Calculated properties

crystal, space group, case, experimental value, functional, result
Hf1 O8 Ti1 V2, C222, -0.5% (010) biaxial strain, -, DFT-PBEsol, total magnetic moment per atom 0.16 Bohr magnetons per atom
Nb2CSi, Pmc21, -, -, PET-OMAD-S (machine-learned potential), minimum optical phonon frequency ω_min at the Γ point (imaginary modes negative) 41.45 1/cm
SnGe4Se3Te2, R3m, -, -, DFT-PBEsol, mean atomic volume 24.4 Å^3/atom
β-SrBr2, Fm-3m, -, SrBr2 (P4/n): volume 32.22 Å³/atom (diffraction), DFT-r2SCAN, mean atomic volume 33.9 Å^3/atom
gold, -, -, -, r²SCAN+SOC, mean density of states in a window of roughly ±0.2 eV centred on E_F 0.280 states/eV per atom; average Fermi velocity 13.63 10⁵ m/s
Fe1 Sb4 Zn1, P2₁/c, -, -, DFT-PBE, enthalpy of formation 0.20 eV atom⁻¹
Sb2 Se2 Te1, -, sheet, -, HSE06@PBE, calculated band gap 1.26 eV
W10GeSi5, Fmm2, +3.6% uniaxial strain along [010], -, PET-MAD-S 1.6 (machine-learned potential), mean atomic volume 14.6 Å^3/atom
Hg1 S2 Zn1, P3m1, -, -, PET-OMat-S (machine-learned potential), mean atomic volume 23.4 Å^3/atom
cubic cesium antimonide, -, uniaxial strain ∥ [110]: -3%, "unstrained Cs3Sb (alloy, Fd-3m): band gap 1.6 eV (300 K)", DFT-PBE, calculated direct band gap 0.950 eV
Cd1 Pb1 S4 Sn2, C2/m, -0.75% (100) biaxial strain, -, DFT-PBEsol, mean atomic volume 23.2 Å^3/atom
GeSi2C3, P3m1, -, -, rev-vdW-DF2, mean density of states in a window of roughly ±0.2 eV centred on E_F 0.241 states/eV per atom